Calculated properties

Compound & Symmetry & Theory & Volume [Å³ per atom] & expt. \\
\hline
LaZn2GeC & Cmcm & AM05 & 17.1 & - \\
In4Sn & P4/nbm & r2SCAN & 27.9 & - \\
Cu3Au5In & Cm & PET-MAD-S 1.6 (machine-learned potential) & 16.1 & - \\
CsTiO6I & C2 & PBEsol & 17.3 & - \\
VW8 & I4/mmm & r2SCAN & 15.6 & - \\
InGa3N2Sb2 & R3m & r2SCAN+D4 & 20.3 & - \\
Pt2AuCu & P63/mmc & PBEsol & 14.7 & - \\
Hf3TiRu2 & Amm2 & MACE-MPA-0 (machine-learned potential) & 17.8 & - \\
Ta2MoO6 & P42/mnm & PET-MAD-S 1.6 (machine-learned potential) & 11.5 & - \\
MgScNi & P-62m & r2SCAN & 17.5 & - \\
Hf8Co4CuRh3 & I4/mmm & PET-OMat-S (machine-learned potential) & 16.5 & - \\
Cs2TeCl4I2 & I4/mmm & r2SCAN & 37.8 & - \\
Cd3ZnSTe3 & Amm2 & B3PW91 & 31.3 & - \\
AlInGa6As2Sb6 & Cm & PBEsol & 27.9 & - \\
spinel CdIn2O4 & - & PBEsol & 13.9 & volume 13.75 Å³/atom (diffraction) \\
GaBNP & P3m1 & PBEsol & 11.7 & - \\